Calculated properties

formula & symmetry & case & experiment & functional & remark & conduction-band effective mass [m_0] \\
\hline
Cd$_{2}$PbS$_{3}$ & P$\bar{3}$m1 & - & - & DFT-PBEsol & - & 0.22 \\
CsCl-type SrTe & Pm-3m & at 2 GPa & - & DFT-HSE06 & - & 0.35 \\
MgCd$_{3}$Zn$_{2}$S$_{6}$ & P3m1 & ε$_{biax}$ = -2% in the (11$\bar{2}$0) plane & - & DFT (LDA) & - & 0.16 \\
ordered Si$_{0.5}$Ge$_{0.5}$O$_{2}$ & I$\bar{4}$ & +1.8% shear deformation between [100] and [001] & - & HSEsol & - & 0.53 \\
brownmillerite Sr2In2O5 & Ima2 & -1% uniaxial strain along [010] & - & DFT-r2SCAN & - & 0.32 \\
4H-zinc sulfide & P6$_{3}$mc & +1.8% shear deformation between [0001] and [1$\bar{1}$00] & unstrained ZnS (hexagonal (C6v)): electron mass 0.28 m_e (single crystal) & GLLB-SC & - & 0.20 \\
MnZnSc$_{4}$Se$_{8}$ & F$\bar{4}$3m & - & - & PBEsol+U & doubtful: the gap is so narrow that the bands may be inverted & 0.19 \\
IGZO & R3m & ε$_{biax}$ = +1.5% in the (11$\bar{2}$0) plane & unstrained InGaZnO4 (R-3m): electron mass 0.2 m_e (Seebeck coefficient against carrier density) & DFT-PBEsol & - & 0.18 \\